DFT results

Se2S in C2, (010) in-plane biaxial strain of -1.2%
functional: rev-vdW-DF2
volume: 24.6 Å3/atom

ScCu2Al3 in P6/mmm
functional: PET-OMat-S (machine-learned potential)
volume: 15.9 Å3/atom

CrSnO2 in P6_3/mmc
functional: r2SCAN
volume: 13.3 Å3/atom

ScInAl2N4 in P-4m2, under 5 GPa pressure
functional: r2SCAN
volume: 12.3 Å3/atom

GaBNAs in P-6m2
functional: rev-vdW-DF2
volume: 16.2 Å3/atom

antiperovskite Ca3SnO, uniaxial strain ε = -3% along [111]
functional: GAM
volume: 23.0 Å3/atom
measured: unstrained Ca3SnO (Pm-3m): volume 22.59 Å³/atom (diffraction)

CaMn2As2 in P-3m1, +3% biaxial strain in the (0001) plane
functional: HISS
remark: not the ground state
volume: 24.1 Å3/atom

tetradymite-type Sb2SeTe2, under 1 GPa pressure
functional: rVV10
volume: 31.5 Å3/atom
measured: Sb2SeTe2 (R-3m) at ambient pressure: volume 30.32 Å³/atom (302 K, diffraction)

Fr2MoCuI6 in Fm-3m, at 0.5 GPa
functional: PBE0
remark: not the ground state
volume: 37.9 Å3/atom

ordered Al0.5In0.5Sc in P4/mmm
functional: BEEF-vdW
volume: 21.1 Å3/atom

NaHSe in P2_1/m
functional: AM05
volume: 19.7 Å3/atom

NbCo3 in Fmmm
functional: MACE-MPA-0 (machine-learned potential)
volume: 12.4 Å3/atom

TiCoGe in P63/mmc
functional: r2SCAN
remark: doubtful: a missing or small moment may come from starting with too little spin, or none
volume: 13.2 Å3/atom

Sn2Si in Imma
functional: MACE-MPA-0 (machine-learned potential)
volume: 29.4 Å3/atom

Ta2Ni in Fmmm
functional: PBEsol
volume: 15.1 Å3/atom
measured: Ta2Ni (I4/mcm): volume 15.55 Å³/atom (diffraction)

Ni8Sn in I4/mmm
functional: r2SCAN
volume: 11.4 Å3/atom

LiScC in F-43m, uniaxial strain ε = -1% along [111]
functional: SCAN
volume: 12.4 Å3/atom

Hf2RuZn in P4/mmm
functional: LDA
volume: 16.5 Å3/atom

Ti3Si in Pm-3n
functional: r2SCAN-L
volume: 15.5 Å3/atom

YPt3P in P4mm
functional: optB86b-vdW
volume: 17.4 Å3/atom

MgCd3S2Te2 in P3m1
functional: HSE12s
volume: 29.6 Å3/atom

rock-salt TaC in Fm-3m
functional: r2SCAN
volume: 11.1 Å3/atom
measured: volume 11.04 Å³/atom (diffraction)

GeSi2C3 in Cm, (001) in-plane biaxial strain of +1%
functional: vdW-DF2
volume: 12.2 Å3/atom

ordered CaSe0.25Te0.75 in Cmmm, uniaxial strain ε = +3% along [010]
functional: r2SCAN
volume: 31.5 Å3/atom